Simulation summary

Ag5In [P4/mmm]; PBEsol; lowest zone-centre optic mode frequency (negative when imaginary): 68.22 cm-1
MgCuP [F-43m]; PET-OMAD-S (machine-learned potential); lowest zone-centre optic mode frequency (negative when imaginary): 127.5 cm-1
ordered NbAs0.125P0.875 [Cmm2]; PBEsol; lowest zone-centre optic mode frequency (negative when imaginary): 91.80 cm-1
HCl [P63mc]; PBEsol; lowest zone-centre optic mode frequency (negative when imaginary): -230.0 cm-1
φ-AgIn2 [I4/mcm]; LDA; lowest zone-centre optic mode frequency (negative when imaginary): 53.54 cm-1
α-RuP4 [P21/c]; LDA; lowest zone-centre optic mode frequency (negative when imaginary): 187.8 cm-1
BaVF6 [R-3m]; MACE-MPA-0 (machine-learned potential); lowest zone-centre optic mode frequency (negative when imaginary): 32.89 cm-1
RbCs4AuP2 [R-3m]; LDA; lowest zone-centre optic mode frequency (negative when imaginary): 33.51 cm-1
MoGe [P213]; MACE-MPA-0 (machine-learned potential); lowest zone-centre optic mode frequency (negative when imaginary): 64.99 cm-1
3R-MoSe2 [R3m], uniaxial strain ∥ [0001]: -0.8%; r2SCAN+D3(BJ); lowest zone-centre optic mode frequency (negative when imaginary): 171.3 cm-1; orientation-averaged phonon thermal conductivity at 300 K: 33.68 W/(m·K); lattice thermal conductivity perpendicular to the c axis at 300 K: 48.42 W/(m·K); c-axis component of the lattice thermal conductivity tensor at 300 K: 4.196 W/(m·K); average lattice thermal conductivity of the isotopically pure crystal at 300 K: 36.88 W/(m·K) [measured: unstrained MoSe2 (P63/mmc): thermal conductivity = 2.5 W/(m K) (along c, 295 K, time-domain thermoreflectance), thermal conductivity = 35 W/(m K) (in the basal plane, 295 K, time-domain thermoreflectance)]
TaCo2Ga [Fm-3m]; r2SCAN; lowest zone-centre optic mode frequency (negative when imaginary): 187.3 cm-1
RuPSe [P21/c]; optPBE-vdW; lowest zone-centre optic mode frequency (negative when imaginary): 129.0 cm-1
Si2Ge3C [Imm2], [010]–[100] shear strain: +2.25%; GFN1-xTB (tight binding); lowest zone-centre optic mode frequency (negative when imaginary): 73.15 cm-1
Ba2IrAuN [P4/mmm]; PBEsol; lowest zone-centre optic mode frequency (negative when imaginary): 27.63 cm-1
Hf2MoRu [P4/mmm]; LDA; lowest zone-centre optic mode frequency (negative when imaginary): 108.2 cm-1
ordered In0.25Ga0.75As0.5Sb0.5 [R3m], -1.5% equibiaxial strain in (11-20); PET-OMat-S (machine-learned potential); lowest zone-centre optic mode frequency (negative when imaginary): 24.19 cm-1